First-principles data

Formula & Space group & Case & Method & Result & measured \\
\hline
Cr9W4 & R-3m & -2.4% biaxial strain in the (0001) plane, other dimensions held & DFT (PBEsol) & density of states within about 0.4 eV of the Fermi level 1.065 states/eV per atom; energy relative to the unstrained cell 33.04 meV/atom; mean in-plane stress, positive in tension -18.41 GPa & - \\
VTiHfSe6 & Cm & +1.5% uniaxial strain along [010] & rev-vdW-DF2 & net magnetic moment 0.13 μB per atom & - \\
1T-ZrTe2 & P-3m1 & -2% uniaxial strain along [11-20] & DFT (PBEsol) & density of states within about 0.2 eV of the Fermi level 0.337 states/eV per atom; mean Fermi velocity 4.657 10⁵ m/s & - \\
Ca4ZnO5 & I4 & +1.5% biaxial strain in the (001) plane, other dimensions held & r2SCAN meta-GGA & energy relative to the unstrained cell 4.966 meV/atom; mean in-plane stress, positive in tension 4.206 GPa & - \\
KTP-type TiRbPO5 & - & at 5 GPa & LDA+U & hole mass (harmonic mean over directions) 1.902 m_e & - \\
Be2KBO3F2 & R32 & started as C2 & SevenNet-l3i5+D3(BJ) (machine-learned potential) & volume 11.8 Å³ per atom & volume 11.78 Å³/atom (diffraction) \\
TiCoPtAl & Pmma & +0.75% uniaxial strain along [010] & r2SCAN-L & density of states within about 0.2 eV of the Fermi level 0.686 states/eV per atom & - \\
Pd4InCo & Pm & - & MACE-MPA-0 (machine-learned potential) & shear modulus (Hill average) 44.50 GPa; Young's modulus (Hill average) 120.4 GPa; Poisson's ratio (Hill average) 0.353; longitudinal speed of sound in a polycrystal 4.305 km/s; transverse speed of sound in a polycrystal 2.050 km/s; elastic Debye temperature 274.4 K & - \\